Within optB86b-vdW, rhombohedral TiW7 [R-3m] is found to have a volume of 15.8 Å³/atom.
rhombohedral Ba3La4O9 [R3] was studied in HSE06, where its volume equals 19.6 Å³/atom.
Within r2SCANh, orthorhombic Ga2O4V [Imma] is found to have a volume of 10.3 Å³/atom.
orthorhombic CCoTh2 [Cmcm] was studied in r2SCAN, where its volume equals 19.8 Å³/atom.
Within r2SCAN, orthorhombic CTi2Zr [Cmmm] is found to have a volume of 15.9 Å³/atom.
Within HSE06, LuYO2(O2) [Cm] is found to have a volume of 12.5 Å³/atom.
Within r2SCAN+rVV10, rhombohedral InPrTe2 [R-3m] is found to have a volume of 35.3 Å³/atom.
Within r2SCAN, trigonal NiRh2Zn3 [P-3m1] is found to have a volume of 12.8 Å³/atom.
Within r2SCAN+rVV10, monoclinic InSe4Zr2 [P2/m] is found to have a volume of 27.9 Å³/atom.
monoclinic AlNa2O12P3Sn [Cc] was studied in PBE0, where its volume equals 12.2 Å³/atom.
Within r2SCAN+rVV10, Hg4Te3S [P-4m2] is found to have a volume of 32.3 Å³/atom.
tetragonal CuHgSe2 [I-42d] was studied in r2SCAN, where its volume equals 24.3 Å³/atom.
La2CuIrO6 [P21/c] was studied in r2SCAN, where its volume equals 12.6 Å³/atom.
Experimentally, Cs2TiGe3O9 (P63/m) has a volume of 15.46 Å³/atom (diffraction). Cs2TiGe3O9 [P63/m] was studied in r2SCAN+rVV10, where its volume equals 15.4 Å³/atom.
Within r2SCAN, cubic HfMgPt2 [Fm-3m] is found to have a volume of 17.0 Å³/atom.
Within rev-vdW-DF2, monoclinic BiInS [C2/m] is found to have a volume of 29.8 Å³/atom.
Within r2SCAN, tetragonal BTaW [P4/mbm] is found to have a volume of 12.9 Å³/atom.
ZnAl2Te4 [I-4] was studied in r2SCANh, where its volume equals 31.0 Å³/atom.
Within r2SCAN, monoclinic AgO8Se2Zn [C2/m] is found to have a volume of 13.3 Å³/atom.
Within r2SCAN, rhombohedral CdGaPS [R3m] is found to have a volume of 22.5 Å³/atom.
Experimentally, Cs2F6Ge (Fm-3m) has a volume of 20.18 Å³/atom (diffraction). Within HSE06, cubic Cs2F6Ge [Fm-3m] is found to have a volume of 21.1 Å³/atom.
Within r2SCAN, Ti5Nb3 [P4/mmm] is found to have a volume of 17.8 Å³/atom.
monoclinic F5InMg [C2/c] was studied in r2SCAN, where its volume equals 13.0 Å³/atom.
cubic AlFe3 [Fm-3m] was studied in r2SCAN, where its volume equals 12.1 Å³/atom.